DFT results

RbB₂C₆ (space group Amm2, #38) was studied in PET-OMat-S (machine-learned potential) (remark: without LO-TO splitting), where its highest zone-center phonon equals 1335 cm-1.
Li4Cl3Br (space group Cmmm) (-2% uniaxial strain along [100]) was studied in revPBE (remark: without LO-TO splitting), where its highest zone-center phonon equals 381 cm-1.
Within PET-MAD-S 1.6 (machine-learned potential), ordered Si₀.₅Sn₀.₅ (space group P6₃mc, #186) (+2% [1-100] uniaxial strain) (remark: without LO-TO splitting) is found to have a highest zone-center phonon of 338 cm-1.
ordered Hf₀.₇₅Zr₀.₂₅O₂ (space group P-42m, #111) was studied in BLYP (remark: without LO-TO splitting), where its highest zone-center phonon equals 697 cm-1.
TaSi (space group Cmmm) was studied in r2SCAN (remark: without LO-TO splitting), where its highest zone-center phonon equals 400 cm-1.
Within PET-OMAD-S (machine-learned potential), ordered Ge₀.₇₅Si₀.₂₅S₂ (space group R-3m, #166) (remark: without LO-TO splitting) is found to have a highest zone-center phonon of 435 cm-1.
When Si (P63/mmc) is measured, the highest zone-centre phonon is 516 cm⁻¹ (4-layer polytype, powder, Raman at room temperature). Within GFN1-xTB (tight binding), hexagonal diamond Si (space group P6₃/mmc, #194) (remark: without LO-TO splitting) is found to have a highest zone-center phonon of 439 cm-1.
SnGe₂S₃ (space group P-3m1, #164) was studied in SevenNet-l3i5 (machine-learned potential) (remark: without LO-TO splitting), where its highest zone-center phonon equals 256 cm-1.
ordered Hf₀.₂₅Zr₀.₂₅Ti₀.₅O₂ (space group Cm, #8) (-1% [010] uniaxial strain) was studied in r2SCAN (remark: without LO-TO splitting), where its highest zone-center phonon equals 863 cm-1.
Within r2SCAN, ordered Ga₀.₇₅Al₀.₂₅Sb (space group P3m1, #156) (remark: without LO-TO splitting) is found to have a highest zone-center phonon of 326 cm-1.
Measurements on unstrained SrC2 (I4/mmm) find a highest zone-centre phonon of 1847 cm⁻¹ (powder, Raman). Within PET-OMAD-S (machine-learned potential), tetragonal SrC2 (space group I4/mmm) (+3% uniaxial strain along [110]) (remark: without LO-TO splitting) is found to have a highest zone-center phonon of 1857 cm-1.
Within PET-OMat-S (machine-learned potential), Hg₃Sb (space group Pmmm, #47) (remark: without LO-TO splitting) is found to have a highest zone-center phonon of 97 cm-1.
Within PBEsol, MoAg (space group Cmmm, #65) ([010], [100] shear strain component = +2.25%) (remark: without LO-TO splitting) is found to have a highest zone-center phonon of 211 cm-1.
ThSb₂ (space group P4/nmm, #129) was studied in PBEsol (remark: without LO-TO splitting), where its highest zone-center phonon equals 145 cm-1.
ordered Cd₀.₂₅Zn₀.₇₅O (space group R3m, #160) was studied in MACE-MPA-0+D3(BJ) (machine-learned potential) (remark: without LO-TO splitting), where its highest zone-center phonon equals 568 cm-1.
ScIn₂BN₄ (space group P3m1, #156) was studied in r2SCAN (remark: without LO-TO splitting), where its highest zone-center phonon equals 1151 cm-1.
ordered GaP₀.₅Sb₀.₅ (space group R-3m, #166) was studied in PET-OMat-S (machine-learned potential) (remark: without LO-TO splitting), where its highest zone-center phonon equals 174 cm-1.
Within MACE-MPA-0+D3(BJ) (machine-learned potential), WMoS2Se2 (space group Pm) (remark: without LO-TO splitting) is found to have a highest zone-center phonon of 412 cm-1.
ScSbGe2Te2 (space group P4mm) was studied in PET-OMat-S (machine-learned potential) (remark: without LO-TO splitting), where its highest zone-center phonon equals 203 cm-1.
Nb₃VC₄ (space group Pm-3m, #221) was studied in PBEsol (remark: without LO-TO splitting), where its highest zone-center phonon equals 629 cm-1.
Within LDA, ordered Zn₀.₅Hg₀.₅Te (space group R3m, #160) ((0001)-plane biaxial strain: -1%) (remark: without LO-TO splitting) is found to have a highest zone-center phonon of 183 cm-1.
Within PBE, InAlSb2 (space group P-4m2) (-0.75% biaxial strain in the (001) plane) (remark: without LO-TO splitting) is found to have a highest zone-center phonon of 305 cm-1.
Within PBE+D3(BJ), Zn₂NBr (space group P3m1, #156) (cell parameters taken from Zn₂NI) (remark: without LO-TO splitting) is found to have a highest zone-center phonon of 579 cm-1.
ordered In₀.₄Ga₀.₆N (space group R3m, #160) was studied in PBEsol (remark: without LO-TO splitting), where its highest zone-center phonon equals 698 cm-1.
Within PBEsol, ordered In₀.₅Sc₀.₅N (space group P3m1, #156) (cell parameters taken from InAlN₂) (remark: without LO-TO splitting) is found to have a highest zone-center phonon of 685 cm-1.
Within PBEsol, ordered Cd₀.₂₅Hg₀.₇₅Se (space group P-43m, #215) ((001)-plane biaxial strain: -1%) (remark: without LO-TO splitting) is found to have a highest zone-center phonon of 181 cm-1.
Within PET-OMat-S (machine-learned potential), Si2CGe (space group I-42d) (-0.75% biaxial strain in the (100) plane) (remark: without LO-TO splitting) is found to have a highest zone-center phonon of 695 cm-1.
LiYO2 (space group I41/amd) (on the lattice of LiInO2) was studied in PBEsol (remark: without LO-TO splitting), where its highest zone-center phonon equals 552 cm-1.
Within LDA, CuAl3 (space group Pm-3m) (remark: without LO-TO splitting) is found to have a highest zone-center phonon of 345 cm-1.
Within r2SCAN, spinel Y₂CdS₄ (space group Fd-3m, #227) (remark: without LO-TO splitting) is found to have a highest zone-center phonon of 335 cm-1.
Sb₂AlP₂As (space group P3m1, #156) was studied in PBE (remark: without LO-TO splitting), where its highest zone-center phonon equals 481 cm-1.
Within SevenNet-l3i5 (machine-learned potential), Pb₂TlTaO₆ (space group Fm-3m, #225) (remark: without LO-TO splitting) is found to have a highest zone-center phonon of 802 cm-1.